Calculated properties

- K2PtC2 [P-3m1]: GGA-PBEsol m<sub>e</sub>* 0.24 m_e
- manganese ruthenium indium carbide Mn<sub>3</sub>Ru<sub>3</sub>In<sub>2</sub>C<sub>2</sub> [No. 115]: RPBE DOS near E<sub>F</sub> (about ±0.2 eV) 0.654 states/eV per atom, spin polarization near E<sub>F</sub> -24.91 %, maximum local spin moment 2.213 μ_B
- ZrCd2 [I4/mmm]: GGA-PBE (remark: without LO-TO splitting) highest Γ-point phonon frequency 147 1/cm
- thallium copper zirconium nitride TlCuZrN<sub>2</sub> [No. 115]: r2SCAN meta-GGA theoretical energy gap 0.00 eV
- copper indium bromide CuInBr<sub>4</sub> [No. 12], under 2 GPa pressure: PBE+D3(BJ) unit-cell edge length a 12.09 Å, length of lattice vector b 3.828 Å, lattice constant c 6.547 Å, crystal density 5.556 g/cc, mean nearest-neighbour distance 2.638 Å, distance from indium to the closest atom in its first coordination shell 2.630 Å
- Sr3Ti2SnO9 [P4/mmm], +2.4% uniaxial strain along [100]: r2SCAN meta-GGA theoretical energy gap 2.16 eV
- Mo-Ru compound Mo<sub>2</sub>Ru<sub>3</sub> [No. 166]: GGA-PBE formation enthalpy 0.14 eV atom⁻¹
- CdMgSTe [R3m], +1% biaxial strain in the (10-10) plane: GGA-PBE (remark: without LO-TO splitting) highest Γ-point phonon frequency 255 1/cm
- Ge<sub>3</sub>Zn<sub>5</sub>O<sub>8</sub> [No. 6]: GGA-PBEsol m<sub>e</sub>* 0.60 m_e
- Al<sub>4</sub>PAs<sub>2</sub>Sb [No. 160], uniaxially strained by +0.5% along [0001]: MACE-MPA-0 (machine-learned potential) cell volume per atom 24.0 Å^3/atom
- EuGe2-type CaSi2 [P-3m1], -2.25% biaxial strain in the (11-20) plane: DFT-LDA (remark: without LO-TO splitting) highest Γ-point phonon frequency 465 1/cm; vs observed: unstrained CaSi2 (layered Zintl phase, R-3m): highest zone-centre phonon 415 cm⁻¹ (powder, Raman spectroscopy)
- lithium iron phosphide LiFeP [No. 129], uniaxially strained by +4.5% along [110], zero transverse strain: GGA-PBEsol mean nearest-neighbour distance 2.363 Å, distance from iron to the closest atom in its first coordination shell 2.212 Å, longest Fe–X distance (X = first-shell neighbor) 2.212 Å